First-principles data

compound  symmetry  theory  result  measured
BaSi₂S₅  P-42₁c  DFT-r2SCAN  crystal density 2.31 g/cm³; energy relative to competing phases 80 meV/atom; atomisation energy per atom 4.47 eV per atom  -
TbNi₂Al₅  Immm  DFT-r2SCAN  formation energy from the elements -0.61 eV per atom  -
Hf₆Re  P6₃/mmc  DFT-r2SCAN  crystal density 13.87 g/cm³; atomisation energy per atom 6.54 eV per atom; electronic density of states at the Fermi level N(EF) 1.273 per eV per atom  -
PbSnF6  R-3  DFT-HSE06  magnetic moment per atom 0.00 μ_B/atom  -
Na₂Fe(O₂)(PO₄)  P-1  r2SCAN+U  crystal density 3.31 g/cm³; energy relative to competing phases 125 meV/atom  -
bismuth selenide iodide (BiSeI)  P3m1  DFT-r2SCAN  crystal density 6.28 g/cm³; energy relative to competing phases 9 meV/atom; atomisation energy per atom 2.51 eV per atom  BiSeI (Pnma): density = 7.16 g/cm³ (298 K, X-ray)
La₃Ta₂N₆  I4/mmm  DFT-r2SCAN  shear modulus 90.1 GPa; Young modulus 230 GPa  -
Mn₂FeSi  I-4m2  DFT-r2SCAN  maximum atomic magnetic moment μ_max 3.18 μB; magnetisation μ0M 0.30 T; magnitude of the spin polarisation of the Fermi-level density of states 18 %; ferromagnetic stabilization energy relative to the lowest competing magnetic order -136 meV per magnetic atom  -
CaY2H4  R-3m  DFT-r2SCAN  crystal density 3.36 g/cm³; energy relative to competing phases 112 meV/atom; atomisation energy per atom 3.38 eV per atom; electronic density of states at the Fermi level N(EF) 0.25 per eV per atom  -
RbCu3Br4  P2  r2SCAN+rVV10  crystal density 4.54 g/cm³; energy relative to competing phases 32 meV/atom; atomisation energy per atom 3.13 eV per atom  -
cobalt(II) metavanadate (CoV₂O₆)  P-1  r2SCAN+U  maximum atomic magnetic moment μ_max 2.57 μB; magnetisation μ0M 0.00 T; ferromagnetic stabilization energy relative to the lowest competing magnetic order -4 meV per magnetic atom  CoV2O6 (C2/m): ordered moment = 4.77 μB (for Co, 4 K, neutron powder diffraction), saturation moment per atom = 0.5 μB (powder, in a saturating field, 2 K, SQUID-VSM)
NpPd₂Si₂  I4/mmm  DFT-r2SCAN  cell volume per atom 17.4 Å³/atom  -
C₈H₆O₄S₂  P-1  r2SCAN+D4  cell volume per atom 10.8 Å³/atom  -
NaInSe₂  R-3m  DFT-r2SCAN  crystal density 5.10 g/cm³; energy relative to competing phases -45 meV/atom; atomisation energy per atom 3.14 eV per atom  -
K₅Na₃Pt₄As₈  Pmm2  DFT-HSE06  calculated lowest direct bandgap 0.53 eV  -
LiRh₂Bi  Fm-3m  DFT-HSE06  calculated VBM–CBM gap 0.00 eV  -
Ti2Ta4Ni2Si  I4/mcm  DFT-r2SCAN  cell volume per atom 15.4 Å³/atom  -
CdSbO2F  P4/nmm  DFT-r2SCAN  shear modulus 33 GPa; Young modulus 83 GPa  -
CaIrSb  Pnma  DFT-r2SCAN  cell volume per atom 21.6 Å³/atom  -
YCuAs2  P4/nmm  DFT-r2SCAN  shear modulus 45 GPa; Young modulus 117 GPa  -
KYPtSn  F-43m  DFT-r2SCAN  magnetic moment per atom 0.00 μ_B/atom  -
LuTiSi  P4/nmm  DFT-r2SCAN  formation energy from the elements -0.73 eV per atom  -
SrRhSn₂  Cmcm  DFT-r2SCAN  magnetic moment per atom 0.00 μ_B/atom  -
dibasic sodium phosphate (Na₂HPO₄)  P2₁  DFT-r2SCAN  cell volume per atom 11.3 Å³/atom  -